First-principles data

Formula	Symmetry	System	Method	Remark	Static dielectric constant	experiment
magnesium cadmium mercury selenide (MgCd₂HgSe₄)	I4̄2m	-	GGA-PBEsol	doubtful	12.4	-
HfGeO₄	I4₁/a	-	r²SCAN	-	16.2	-
LuCdPO	R3̄m	-	r²SCAN	doubtful	19.3	-
aluminum indium nitride (AlInN₂)	P4̄m2	ε_[100] = +1%, uniaxial	SOGGA11	doubtful	10.9	-
beryllium silver titanium selenide (BeAg₂TiSe₄)	I4̄	under an applied pressure of 2 GPa	r²SCAN	-	11.9	-
Na₂Ga₂OSe₃	C2	under uniaxial strain of +1% in the [010] direction, other dimensions fixed	GGA-PBEsol	-	11.6	-
Ca₂MgN₆C₆O₆	R3̄	-	GGA-PBEsol	-	11.4	-
potassium calcium lead oxide (K₂CaPbO₄)	P2/m	-	GGA-PBEsol	doubtful	13.1	-
BaTiP₂S₈	P3̄	+4.5% biaxial (0001) strain at constant perpendicular cell length	r²SCAN	doubtful	33.3	-
BaSrSbCl	R3m	-	GGA-PBEsol	doubtful	18.5	-
Na₂SiGeH₆	Pm	-	GGA-PBEsol	-	9.9	-
SrHOI	P63mc	-2% biaxial strain in the (0001) plane	GGA-PBEsol	-	7.4	-
SrB₂S₄	Cccm	-	GGA-PBEsol	-	8.3	-
rubidium barium tantalum oxide (RbBa₂TaO₅)	Immm	(010) in-plane biaxial strain of -0.8%	r²SCAN+D3(BJ)	-	24.1	-
Na2LaBiTe3S	Pm	-	GGA-PBEsol	-	22.9	-
Be₅S₄Te	I4̄m2	-	r²SCAN	-	7.6	-
Ba2LuAsO6	Fm-3m	-	r²SCAN	-	18.9	-
rubidium potassium scandium fluoride (RbKScF₅)	Pmmm	-	GGA-PBEsol	-	14.6	-
cesium rubidium telluride (Cs₃RbTe₂)	P4̄m2	(001) in-plane biaxial strain of +1.5%	GGA-PBEsol	-	6.4	-
Sr2Ca4TeSeS4	C2	-	GGA-PBEsol	-	13.2	-
LiAg₃TiSeS₃	R3m	-	PBEsol+U	-	16.7	-
Cs3K2AuSb2	R-3m	+2.4% biaxial strain in the (0001) plane	r²SCAN+D3(BJ)	-	12.2	-
rutile GeO2	P42/mnm	-	r²SCAN+D3(BJ)	-	12.6	static permittivity 14.5 (single crystal, in the basal plane, infrared reflectance)
Mg2CdHgSSe3	Amm2	-	SG4	doubtful	11.0	-
cadmium mercury zinc sulfide (CdHgZn₂S₄)	Cm	ε_[010] = +1.5%, uniaxial	r²SCAN	-	11.3	-
K₃Sc₃Se₂STe₃	Cm	ε_[100] = +0.8%, uniaxial	GGA-PBEsol	doubtful	16.4	-
SrNiSeO₆	P312	under an applied pressure of 4 GPa	r²SCAN	-	9.9	-
zinc mercury tungsten oxide (Zn₃HgW₂O₈)	P1	ε_[001] = -1.2%, uniaxial	GGA-PBEsol	-	20.8	-
CdTiTeO₆	P312	-	GGA-PBEsol	-	17.6	-
delafossite CuAlO₂	R3̄m	ε_[112̄0] = +0.8%, uniaxial	GGA-PBEsol	-	9.6	unstrained CuAlO2 (R-3m): static permittivity 5.5 (single crystal, along c, polarized infrared reflectance)
chalcopyrite ZnSiN₂	-	(110) in-plane biaxial strain of -1%	r²SCAN	-	9.1	-
ZnAg2SiS4	Pmn21	-	r²SCAN+D3(BJ)	-	8.3	-